First-principles data

compound; symmetry; system; theory; remark; result; observed
Mn6NaZnN2; No. 123; -; DFT-LDA; -; "density of electronic states g(E) within roughly 0.2 eV on either side of the Fermi level 0.983 states/eV per atom; spin polarization P close to the Fermi level -10.93 %; largest local magnetic moment (spin contribution) 2.485 Bohr magnetons"; -
WReO6; No. 123; +3% equibiaxial strain in (110), other strain components zero; DFT (PBE); -; "density of electronic states g(E) within roughly 0.2 eV on either side of the Fermi level 0.189 states/eV per atom; mean in-plane stress (negative in compression) 14.17 GPa"; -
CuScO2; No. 123; -; PBE+D3(BJ); -; "density of electronic states g(E) within roughly 0.2 eV on either side of the Fermi level 0.295 states/eV per atom; average Fermi velocity 5.191 10⁵ m/s"; -
Co2ZrSi2; No. 139; +2% equibiaxial strain in (001), other strain components zero; DFT (PBE); -; "density of electronic states g(E) within roughly 0.2 eV on either side of the Fermi level 0.624 states/eV per atom; elastic strain energy 13.29 meV/atom; mean in-plane stress (negative in compression) 7.600 GPa"; -
GaBNSb; No. 25; pressurized to 1.5 GPa; SCAN; -; density of electronic states g(E) within roughly 0.2 eV on either side of the Fermi level 0.213 states/eV per atom; -
HfCu; R-3m; -; PW91; -; "density of electronic states g(E) within roughly 0.2 eV on either side of the Fermi level 1.110 states/eV per atom; average Fermi velocity 3.341 10⁵ m/s"; -
Ag2NiSn; F-43m; -; DFT-LDA; -; "density of electronic states g(E) within roughly 0.2 eV on either side of the Fermi level 0.396 states/eV per atom; average Fermi velocity 8.386 10⁵ m/s"; -
fcc Ir; -; -; optB88-vdW; -; "density of electronic states g(E) within roughly 0.2 eV on either side of the Fermi level 0.941 states/eV per atom; average Fermi velocity 7.806 10⁵ m/s; VRH shear modulus G 222.4 GPa; VRH-averaged elastic modulus E 551.0 GPa; elastic tensor component C11 589.3 GPa; elastic tensor component C12 232.9 GPa"; shear modulus = 220.41 GPa (298 K, average of experimental values), Young's modulus = 524 GPa (fcc), C11 = 580 GPa (single crystal, 300 K), C12 = 242 GPa (single crystal, 300 K)
W2Ni; Fm-3m; -; DFT-LDA; -; "density of electronic states g(E) within roughly 0.2 eV on either side of the Fermi level 1.216 states/eV per atom; average Fermi velocity 4.005 10⁵ m/s; elastic tensor component C11 314.3 GPa; elastic tensor component C12 244.7 GPa; elastic tensor component C44 -67.84 GPa"; -
MnFe3; No. 12; -0.75% [100] uniaxial strain; TPSS; -; "density of electronic states g(E) within roughly 0.2 eV on either side of the Fermi level 1.619 states/eV per atom; average Fermi velocity 2.923 10⁵ m/s"; -
SnS; No. 194; -; DFT-LDA; -; "density of electronic states g(E) within roughly 0.2 eV on either side of the Fermi level 0.219 states/eV per atom; average Fermi velocity 6.867 10⁵ m/s; relative total energy (Pnma phase taken as zero) 118.1 meV/atom; VRH shear modulus G 24.19 GPa; VRH-averaged elastic modulus E 63.60 GPa; Poisson's ratio (Voigt–Reuss–Hill average) 0.315"; SnS (Pnma): shear modulus = 23.1 GPa (at room temperature, from the speeds of sound, on a sintered polycrystal), Young's modulus = 39.6 GPa (ultrasonic pulse echo), Poisson's ratio = 0.251 (polycrystal, 97% dense, ultrasonic longitudinal and transverse speeds)
B4N3As; No. 25; lattice parameters set to B4N3P values; DFT-LDA; -; density of electronic states g(E) within roughly 0.2 eV on either side of the Fermi level 0.057 states/eV per atom; -
CsCl-type NiAl; -; +2.4% [001] uniaxial strain; DFT (PBE); -; "density of electronic states g(E) within roughly 0.2 eV on either side of the Fermi level 0.419 states/eV per atom; average Fermi velocity 6.912 10⁵ m/s; elastic strain energy 2.601 meV/atom; stress along the uniaxial loading direction (positive for tension) 2.450 GPa"; -
Heusler LiIrGa2; -; (001) plane strained biaxially by +1.5%; BLYP; -; "density of electronic states g(E) within roughly 0.2 eV on either side of the Fermi level 0.440 states/eV per atom; average Fermi velocity 7.158 10⁵ m/s; elastic strain energy 1.340 meV/atom; mean in-plane stress (negative in compression) 0.901 GPa"; -
La2AuPb3Si3; No. 38; pressurized to 1 GPa; vdW-DF-C09; -; density of electronic states g(E) within roughly 0.2 eV on either side of the Fermi level 0.563 states/eV per atom; -
LaZnSbS; No. 129; -; r2SCAN meta-GGA; -; density of electronic states g(E) within roughly 0.2 eV on either side of the Fermi level 0.103 states/eV per atom; -
CuC6; No. 191; -; DFT (PBEsol); -; density of electronic states g(E) within roughly 0.2 eV on either side of the Fermi level 0.237 states/eV per atom; -
RuCoPdNi; No. 47; -; DFT (PBEsol); -; "density of electronic states g(E) within roughly 0.2 eV on either side of the Fermi level 1.403 states/eV per atom; spin polarization P close to the Fermi level -15.17 %; largest local magnetic moment (spin contribution) 1.849 Bohr magnetons"; -
TaPbSe2; No. 187; -; r2SCAN meta-GGA; -; "density of electronic states g(E) within roughly 0.2 eV on either side of the Fermi level 0.391 states/eV per atom; average Fermi velocity 5.528 10⁵ m/s"; -
PrN; Fm-3m; -; DFT (PBEsol); -; "density of electronic states g(E) within roughly 0.2 eV on either side of the Fermi level 3.398 states/eV per atom; average Fermi velocity 0.622 10⁵ m/s; spin polarization P close to the Fermi level 93.29 %; largest local magnetic moment (spin contribution) 1.678 Bohr magnetons"; -
TiHfSe4; P-3m1; on the lattice of TiPtSe4; DFT (PBE); doubtful; density of electronic states g(E) within roughly 0.2 eV on either side of the Fermi level 0.188 states/eV per atom; -
Ta2NbN3; Cm; +2% biaxial strain in the (001) plane; DFT (PBE); doubtful; density of electronic states g(E) within roughly 0.2 eV on either side of the Fermi level 0.049 states/eV per atom; -
Ga2BC2; I4/mmm; -; DFT (PBEsol); -; density of electronic states g(E) within roughly 0.2 eV on either side of the Fermi level 0.152 states/eV per atom; -
Pb2NbTiO6; No. 25; -; DFT-LDA; -; density of electronic states g(E) within roughly 0.2 eV on either side of the Fermi level 0.244 states/eV per atom; -
Ti2ZnSn; No. 47; pressurized to 1.5 GPa; DFT (PBEsol); -; "density of electronic states g(E) within roughly 0.2 eV on either side of the Fermi level 0.753 states/eV per atom; average Fermi velocity 3.261 10⁵ m/s"; -
Zr5Te2Se2; C2/m; -; r2SCAN meta-GGA; -; density of electronic states g(E) within roughly 0.2 eV on either side of the Fermi level 0.542 states/eV per atom; -
SnCuO2; No. 99; pressurized to 3 GPa; LAK; -; "density of electronic states g(E) within roughly 0.2 eV on either side of the Fermi level 0.412 states/eV per atom; average Fermi velocity 3.772 10⁵ m/s"; -
CdSn3O4; No. 25; pressurized to 6 GPa; r2SCAN+rVV10; doubtful; density of electronic states g(E) within roughly 0.2 eV on either side of the Fermi level 0.093 states/eV per atom; -
WAl; No. 187; lattice parameters set to TiAl values; rSCAN; -; "density of electronic states g(E) within roughly 0.2 eV on either side of the Fermi level 0.570 states/eV per atom; average Fermi velocity 6.541 10⁵ m/s"; -
Ta2SiSe2; -; 2D sheet, lattice parameters set to Ta2SiS2 values; PBE+rVV10L; -; density of electronic states g(E) within roughly 0.2 eV on either side of the Fermi level 0.330 states/eV per atom; -
CoPd2Ni; No. 8; -; DFT (PBE); -; "density of electronic states g(E) within roughly 0.2 eV on either side of the Fermi level 1.145 states/eV per atom; average Fermi velocity 2.712 10⁵ m/s; spin polarization P close to the Fermi level -74.80 %; largest local magnetic moment (spin contribution) 1.926 Bohr magnetons"; -
PtIn2; Fm-3m; -; r2SCAN meta-GGA; -; "density of electronic states g(E) within roughly 0.2 eV on either side of the Fermi level 0.366 states/eV per atom; average Fermi velocity 11.84 10⁵ m/s"; -